Simulation summary

* CoPd (space group R-3m), -1.5% biaxial strain in the (10-10) plane: WC magnetic moment 1.1 μ_B/atom; vs measured: unstrained CoPd (phase not stated): saturation moment per atom = 1.16 μB
* TeSe (space group No. 123), uniaxial ε_[110] = -2.25%, ε⊥ = 0: PBEsol+SOC mean density of states in a window of roughly ±0.2 eV centred on EF 0.535 states/eV per atom, avg. Fermi velocity vF 13.63 10⁵ m/s, applied uniaxial stress (σ > 0 for tension) -2.946 GPa
* Ni₃Cu₃Sn₂ (space group No. 166), at 5 GPa: PET-OMat-S (machine-learned potential) volume 13 Å³/atom
* cubic perovskite CaSnO₃, at 1.5 GPa: r2SCAN lattice parameter a 4.012 Å, crystallographic density Dx 5.317 g/cm3, mean nearest-neighbour (NN) spacing 2.172 Å, average nearest-neighbor distance at the 6-coordinate Sn site 2.006 Å; vs measured: CaSnO3 (Pm-3m) at ambient pressure: a = 3.8 Å (diffraction); CaSnO3 (perovskite type, Pnma) at ambient pressure: density = 5.572 g/cm³ (X-ray cell volume)
* GeSi2N4 (space group Imma), +1.6% biaxial strain in the (001) plane, other dimensions held: GFN1-xTB (tight binding) energy relative to the unstrained structure 7.441 meV per atom, mean in-plane stress σ∥ (positive = tensile) 7.589 GPa
* ThS (space group No. 225): MS2 volume 23 Å³/atom; vs measured: volume = 22.93 Å³/atom (diffraction)
* Zr2AgCuSi4 (space group P-4m2), -1% uniaxial strain along [110]: PBEsol lattice parameter a 3.699 Å, c-axis length 9.209 Å, crystallographic density Dx 6.144 g/cm3, mean nearest-neighbour (NN) spacing 2.597 Å, minimum first-shell distance around Si 2.536 Å, longest Si bond length in the first coordination shell 2.800 Å
* GeCrTe₃ (space group No. 148): PBE+D3(BJ) volume 26 Å³/atom; vs measured: volume = 27.36 Å³/atom (270 K, diffraction)
* Mg₂Ge₂N₃Cl₃ (space group No. 146): PET-OMAD-S (machine-learned potential) lowest Γ-point phonon frequency excluding acoustic modes (imaginary reported as negative) 83.74 1/cm
* In₂AlP₂Sb (space group No. 156): PET-OMat-S (machine-learned potential) volume 27 Å³/atom
* W4GeSi7 (space group Pm), +0.8% biaxial strain in the (001) plane: PBE lattice parameter a 4.611 Å, unit cell dimension b 4.627 Å, c-axis length 7.920 Å, crystallographic density Dx 9.873 g/cm3, mean nearest-neighbour (NN) spacing 2.611 Å, minimum first-shell distance around Ge 2.653 Å
* CsCl-type TlI (space group No. 221): PBEsol electron band mass 0.28 m_e
* Cu₄ICl₃ (space group No. 215), -3% biaxial strain parallel to (111): r2SCAN directional harmonic mean hole mass ⟨1/mh*⟩⁻¹ 0.847 m_e, energy relative to the unstrained structure 8.563 meV per atom, mean in-plane stress σ∥ (positive = tensile) -1.946 GPa
* Ge₂ScSbTe₅ (space group No. 8): PBEsol heat of formation -0.4 eV atom⁻¹
* W2NbMoGe2Si6 (space group Pm): PBEsol mean density of states in a window of roughly ±0.4 eV centred on EF 0.235 states/eV per atom
* KLaC₂O₆ (space group No. 8): PBEsol calculated minimum direct energy gap 4.212 eV